- tetragonal Ca5Mg4Rh4 (I4/m), (001) surface, outermost layer Ca5Mg4Rh4, subsurface Ca5Mg4Rh4: r²SCAN tensile surface stress averaged over directions 0.9 N/m
- Y2BiWO8 (Cmmm), (010) surface, ending in 2 O over Y2BiWO4: r²SCAN work function 5.98 eV
- rhombohedral BaLi2Mg2Si2 (R-3m), (01-12) surface, outermost layer Li, subsurface Mg: r²SCAN work function 3.34 eV
- rhombohedral O8PbRb2Se2 (R-3m), (01-12) surface, outermost layer O, subsurface Rb, from the bulk band edges: r²SCAN electron affinity 2.18 eV
- stannite Cu2HgGeS4 (I-42m): r²SCAN computed least direct gap with spin-orbit coupling 0.28 eV [expt.: Cu2HgGeS4 (high-temperature orthorhombic, Pmn21): band gap 1.6 eV]
- wurtzite-derived beryllium silicon nitride, Al substituting for Be: r2SCAN with HSE06 band edges (remark: further charges may be stable) emission width at 300 K (hole capture at charge -1) 0.93 eV
- bixbyite yttria: r²SCAN energy above hull 0.0 meV/atom, cohesive energy 7.22 eV/atom, density 5.02 g/cm³ [expt.: cohesive energy 7.257 eV per atom (heats of formation), density 5 g/cm³ (cubic)]
- orthorhombic Cs2Te3 (Cmc2_1), As substituting for Te, at (0, 0.28, 0.65), Wyckoff 4a: HSE06 transition level above valence band (+1/0) 0.08 eV, transition level below conduction band (+1/0) 1.09 eV
- hexagonal AuEuSb (P6_3/mmc), (10-12) surface, outermost layer AuSb, subsurface 2 Eu: r2SCAN+rVV10 moment within spheres of topmost atoms (Eu) 6.88 μB
- V3Se3Te (C2/m), random alloy: r²SCAN mixing energy 23.4 meV/atom, interaction parameter 0.219 eV per shared site, net spin moment 0.00 μB/atom, density 5.94 g/cm³, volume above Vegard's law 0.3 %
- CdMoTeO6 (P-421m), Tm on Cd's site, in the growth that favours it most: r2SCAN+rVV10 with HSE06 band edges (remark: further charges may be stable) formation energy with Fermi level in mid gap -0.41 eV
- trigonal CuS2Sc (P3m1), Sc self-interstitial, growth conditions giving the lowest defect formation energy: r2SCAN with HSE06 band edges (remark: further charges may be stable) formation energy with Fermi level in mid gap 2.86 eV
- M-YTaO4 (C2/c): r²SCAN formation energy -3.56 eV/atom [expt.: formation enthalpy -2067 kJ/mol (powder, 298 K, oxide melt solution calorimetry)]
- monoclinic Ge2I6Sn (C2/m): r2SCAN+rVV10 formation energy -0.37 eV/atom
- orthorhombic AgVO3·H2O (Pnma), missing H atom: r2SCAN+rVV10 with HSE06 band edges (remark: further charges may be stable) transition level above valence band (0/-1) 1.30 eV, transition level below conduction band (0/-1) 2.03 eV
- orthorhombic Bi2SSe2 (Pnma), Er substituting for Bi, 4c lattice site at (0.01, 0.25, 0.17) in reduced coordinates: r2SCAN+rVV10 with HSE06 band edges (remark: further charges may be stable; 4f levels left out) transition level above valence band (+2/0) 0.31 eV, transition level below conduction band (+2/0) 1.23 eV
- hexagonal Ni2RhSc3Sn3 (P-62m), (11-20) surface, outermost layer Sc, subsurface Ni2Rh: r²SCAN work function 3.78 eV
- Cr0.048Hf0.952Se2 (P-3m1), disordered solid solution: r2SCAN+rVV10 mean sizes of spin moments in atomic spheres (Cr) 2.89 μB
- orthorhombic O7VY3 (C222_1), (110) surface, outermost layer O, subsurface 2 O, from the bulk band edges: r²SCAN electron affinity 4.77 eV
- monoclinic AgGeP3Si (Cm), (11-1) surface, outermost layer 2 P, subsurface P and, on the other side, outermost layer AgGeSi, subsurface P: r²SCAN mean surface energy 0.53 J/m², mean tensile surface stress averaged over directions 1.5 N/m
- SrGe0.75Si0.25O3 (C2/c), disordered solid solution: r²SCAN volume 15.7 Å³/atom
- monoclinic GeS3Si (P2_1/c), Ga substituting for Ge, growth conditions giving the lowest defect formation energy: r2SCAN+rVV10 with HSE06 band edges formation energy with Fermi level in mid gap 1.22 eV
- orthorhombic Ba2Sn (Pnma), Sb substituting for Sn, growth conditions giving the lowest defect formation energy: r2SCAN with HSE06 band edges (remark: further charges may be stable) formation energy with Fermi level in mid gap -0.08 eV
- wurtzite gallium(III) nitride, defect pair of P substituting for N and P substituting for N: HSE06 binding energy (positive if they attract) (Fermi level at the valence band's top) 1.34 eV, binding energy (positive if they attract) (Fermi level at mid-gap) -0.02 eV, binding energy (positive if they attract) (Fermi level at the conduction band's bottom) -0.02 eV, binding energy (positive if they attract) (between neutral defects) -0.02 eV